As measured, Mo (Im-3m) has a volume of 15.59 Å³/atom (diffraction). According to GGA-PBEsol, cubic molybdenum (space group Im-3m, #229) has a volume of 15 A^3/atom.

According to GGA-PBE, rhombohedral ZnSn5Se6 (space group R3, #146) (remark: without LO-TO splitting) has a highest phonon wavenumber at q = 0 (without LO–TO splitting) of 157 cm-1.

At the HSEsol level, rhombohedral Sb2STe2 (space group R3m, #160) (at 6 GPa) shows a calculated electronic band gap of 0.2 eV.

At the r2SCAN meta-GGA level, monoclinic Ti3Hf3N4O6 (space group Cm, #8) (+2.4% (001) biaxial strain) shows a volume of 13 A^3/atom.

According to HSE06@PBE, orthorhombic Cd4Se2STe (space group Pmm2, #25) has a calculated electronic band gap of 1.1 eV.

According to DFT-LDA, omega-titanium has a ρλ perpendicular to the c-axis of 14.26 10⁻¹⁶ Ω m² and a product of resistivity and electron mean free path along the c direction of 16.31 10⁻¹⁶ Ω m².

At the DFT-LDA level, Mg5STe4 (space group R3m) shows a heat of formation of -0.9 eV/atom.

At the GGA-PBE level, tetragonal InNaTe2 (space group I4/mcm, #140) shows an electron band mass of 0.23 m₀.